How well do first-principles methods describe Ag2F (P-3m1)?

### Lattice constant c
| source | value | notes |
|---|---|---|
| expt. | 5.712 Å | CdI2 type |
| expt. | 5.691 Å | anti-CdI2 type |
| expt. | 5.73 Å | CdI2 type |
| expt. | 5.71 Å | CdI2 type (C6) |
| DFT (LDA) | 5.685 Å | calculated |

### Lattice constant a
| source | value | notes |
|---|---|---|
| expt. | 2.996 Å | anti-CdI2 type |
| expt. | 3 Å | CdI2 type |
| expt. | 2.977 Å | 20 K, neutron powder diffraction |
| expt. | 3.002 Å | trigonal (C6) |
| DFT (LDA) | 2.889 Å | calculated |

### Volume
| source | value | notes |
|---|---|---|
| expt. | 14.56 Å³/atom | diffraction |
| DFT (LDA) | 13.69 Å³/atom | calculated |
| PBE+D4 | 14.98 Å³/atom | calculated |
| PET-OMAD-S (machine-learned potential) | 14.34 Å³/atom | calculated |
| PET-MAD-S 1.6 (machine-learned potential) | 14.84 Å³/atom | calculated |
| SevenNet-l3i5 (machine-learned potential) | 15.64 Å³/atom | calculated |
| r2SCAN+rVV10 | 14.54 Å³/atom | calculated |

### Density
| source | value | notes |
|---|---|---|
| expt. | 8.57 g/cm³ | - |
| expt. | 8.78 g/cm³ | calculated from crystal structure, X-ray density |
| expt. | 8.6 g/cm³ | hexagonal |
| expt. | 8.64 g/cm³ | - |
| DFT (LDA) | 9.488 g/cm³ | calculated |

### Formation energy
| source | value | notes |
|---|---|---|
| expt. | -211 kJ/mol, or -0.729 eV/atom | formation enthalpy, 298.15 K |
| SevenNet-l3i5 (machine-learned potential) | -0.733 eV/atom | calculated |
| DFT (LDA) | -0.769 eV/atom | calculated |

### Band gap
| source | value | notes |
|---|---|---|
| expt. | 0 eV | a metal, no gap |
| PBE+SOC | 0.00 eV | calculated |
| DFT-PBEsol | 0.00 eV | calculated |
| MS2 | 0.00 eV | calculated |
| PW91 | 0.00 eV | calculated |
| DFT-r2SCAN | 0.00 eV | calculated |
| PBE+D4 | 0.00 eV | calculated |
| r2SCAN+rVV10 | 0.00 eV | calculated |
| DFT (LDA) | 0.00 eV | calculated |